formula & space group & case & method & remark & result & measured \\
\hline
ZnCuAgSiSe$_4$ & I$\bar{4}$ & +1% biaxial strain in the (100) plane, other dimensions held & hybrid DFT (HSE06) & - & lowest optical phonon frequency at Γ (imaginary shown as negative) 52.57 1/cm & - \\
SrGa4Se7 & C2/c & - & DFT (r2SCAN) & doubtful & hole effective mass m$_h$* harmonically averaged over directions 1.148 m_0 & - \\
CuNiZrSi$_2$ & I$\bar{4}$m2 & -2.4% uniaxial strain along [100] & DFT (LDA) & - & atomic volume 13.2 A^3/atom & - \\
Co4P4SeS3 & R3 & +2.4% biaxial strain in the (10-10) plane, other dimensions held & DFT-PBEsol & - & strain energy per atom 18.66 meV/atom; mean in-plane stress (negative in compression) 8.990 GPa & - \\
Sc$_2$La$_2$Si$_2$N & I4/mmm & - & DFT (r2SCAN) & - & atomic volume 21.9 A^3/atom & - \\
Bi$_2$Fe & Pnnm & - & DFT-PBEsol & doubtful: it relaxed to a cell whose proportions differ from the given one's by over 8% & longitudinal wave velocity of the polycrystalline aggregate 3.433 km s⁻¹; speed of sound (shear waves, polycrystal) 1.978 km s⁻¹; elastic Debye temperature θ$_D$ 231.4 K & - \\
NiAs-type MgO & P6$_3$/mmc & - & B1WC & - & calculated band gap 4.54 eV & MgO (Fm-3m): band gap 7.83 eV \\
Ta$_2$O$_5$ & Cmmm & +2.4% biaxial strain in the (010) plane, other dimensions held & DFT (r2SCAN) & without LO-TO splitting & highest Γ-point phonon frequency 815 1/cm & - \\
ordered Ba$_{0.5}$Ca$_{0.5}$S & R$\bar{3}$m & - & PET-OMAD-S (machine-learned potential) & without LO-TO splitting & highest Γ-point phonon frequency 243 1/cm & - \\
CdPbAsSb & Cc & - & SevenNet-0 (machine-learned potential) & without LO-TO splitting & highest Γ-point phonon frequency 182 1/cm & - \\
Ca$_2$BaS$_3$ & P$\bar{3}$m1 & on the lattice of BaSr2S3 & vdW-DF-cx & - & calculated direct band gap 2.858 eV & - \\
SnPbTe$_2$ & R3m & -1.2% uniaxial strain along [1-100] & DFT (LDA) & without LO-TO splitting & highest Γ-point phonon frequency 141 1/cm & unstrained Pb0.5Sn0.5Te (alloy, cubic rocksalt, Fm-3m): highest zone-centre phonon 41.13 cm⁻¹ (300 K, inelastic neutron scattering) \\
Al2Sn2Si2O11 & P-1 & - & SevenNet-0+D3(BJ) (machine-learned potential) & doubtful: the cell and its end members may not have kept one structure & excess enthalpy over a mechanical mixture of P$\bar{1}$ Al$_2$Si$_4$O$_{11}$ and P$\bar{1}$ Al$_2$Sn$_4$O$_{11}$ 124.6 meV/atom & - \\
NiCr$_4$AgSe$_8$ & F$\bar{4}$3m & - & HSE12 & doubtful & net magnetization 0.66 μB per atom & - \\
CuAcSO$_6$ & P312 & - & DFT-PBEsol & - & calculated band gap 0.33 eV & - \\
Sn$_2$Te$_5$ & C2/m & - & hybrid DFT (HSE06) & - & lowest optical phonon frequency at Γ (imaginary shown as negative) -26.63 1/cm & - \\
PtRu$_2$ & Immm & - & HISS & - & calculated band gap 0.00 eV & - \\
SrMoF6 & I4/m & +1% uniaxial strain along [110] & MACE-MPA-0 (machine-learned potential) & doubtful & strain energy per atom 0.766 meV/atom; uniaxial stress (+ tensile, − compressive) 1.090 GPa & - \\
HfSiO4 & I41/amd & +1.5% uniaxial strain along [001], other dimensions held & SevenNet-l3i5 (machine-learned potential) & - & lowest optical phonon frequency at Γ (imaginary shown as negative) 130.2 1/cm & - \\
NbYO$_4$ & Cmmm & - & DFT (r2SCAN) & - & formation energy -3.29 eV per atom & - \\
Cs2RbWO3F3 & R3 & - & DFT-PBEsol & doubtful: the cells may differ in a second way, such as a distortion that only some of them made, so their differences needn't come from the stated change & theoretical density 5.367 g/cc; a-axis length 6.499 Å; c-axis lattice parameter 16.24 Å & - \\
Ti5Te & C2/m & on the lattice of Zr5Te & DFT-PBEsol & - & calculated band gap 0.00 eV & - \\
Ta$_3$Sn$_2$SbO$_{12}$ & P1 & - & DFT-PBEsol & - & static relative permittivity 31.4 & - \\
SnSrBaTe$_3$ & C2/m & - & HISS & doubtful: it includes the strain energy of another functional's geometry & excess enthalpy over a mechanical mixture of P$\bar{3}$m1 Ba$_2$SnTe$_3$ and P$\bar{3}$m1 Sr$_2$SnTe$_3$ 0.975 meV/atom & - \\
Pt$_3$S$_2$ & R32 & - & HISS & - & DOS within ~0.2 eV of E$_F$ 0.268 states/eV per atom; C$_{11}$ 237.5 GPa; C$_{12}$ 146.2 GPa; C$_{13}$ 104.0 GPa; C$_{33}$ 314.1 GPa; C$_{44}$ -17.78 GPa & - \\
CuPtBa$_2$Sb$_2$ & P$\bar{6}$m2 & - & PET-OMAD-S (machine-learned potential) & - & bulk modulus B$_0$ 54 GPa & - \\
CuNb2Sb3 & P-4m2 & +0.75% uniaxial strain along [001] & DFT (r2SCAN) & - & lowest optical phonon frequency at Γ (imaginary shown as negative) 89.79 1/cm & - \\
MgTe & Fm-3m & +4.5% biaxial strain in the (111) plane, other dimensions held & M06-SX & - & calculated direct band gap 2.457 eV & unstrained MgTe (zincblende, F-43m): band gap 3.4 eV (direct, low temperature) \\
BiSc$_4$Sb$_3$Te$_4$ & I4mm & - & PET-OMat-S (machine-learned potential) & - & Voigt–Reuss–Hill shear modulus 27.51 GPa; VRH-averaged elastic modulus E 69.89 GPa; C$_{11}$ 126.7 GPa; C$_{12}$ 15.23 GPa; C$_{13}$ 21.25 GPa; C$_{33}$ 91.21 GPa & - \\
Sc$_3$SiC & Pm$\bar{3}$m & - & MACE-MPA-0 (machine-learned potential) & - & longitudinal wave velocity of the polycrystalline aggregate 7.995 km s⁻¹; speed of sound (shear waves, polycrystal) 4.906 km s⁻¹; elastic Debye temperature θ$_D$ 624.3 K & - \\
Pb$_3$Se$_4$ & Pbam & - & DFT-PBEsol & doubtful: it relaxed to a cell whose proportions differ from the given one's by over 8%; without LO-TO splitting & highest Γ-point phonon frequency 153 1/cm & - \\
ScRbO$_2$ & P6$_3$/mmc & at 3 GPa & DFT (r2SCAN) & - & lowest optical phonon frequency at Γ (imaginary shown as negative) 74.31 1/cm; one-third of the trace of the high-frequency dielectric tensor 3.787; long-wavelength refractive index n$_∞$ averaged over polarisation directions 1.946; n$_e$ − n$_o$ -0.118 & - \\